Crystal  Symmetry  System  measured  Theory  Remark  Net magnetic moment [μB per atom]
full-Heusler Fe₂MnSi  -  shear strain of +1.2% between the [110] and [001] directions  unstrained Fe2MnSi (L2_1, Fm-3m): saturation moment per atom = 0.583 μB  optB86b-vdW  -  0.75
L21 InCu₂Gd  -  -  -  MS-PBEl  -  1.80
Ir2MnAl  P4/mmm  -  -  BLYP  -  1.06
GaZnMn  P4/nmm  -  -  DFT-PBEsol  -  0.77
full-Heusler GaCo₂Fe  -  +2.4% biaxial (001) strain at constant perpendicular cell length  unstrained GaCo2Fe (Fm-3m): saturation moment per atom = 1.292 μB  HSE03  -  1.60
nickel gallium sulfide (NiGa₂S₄)  C2/m  -  -  rVV10+SOC  -  0.00
VFeCoAl  F-43m  -  -  TASK  doubtful  0.27
Mn₇Pd  Fm3̄m  -  -  DFT-PBEsol  doubtful: the cells may be in different spin or electronic states, so their differences needn't come from the stated change  0.13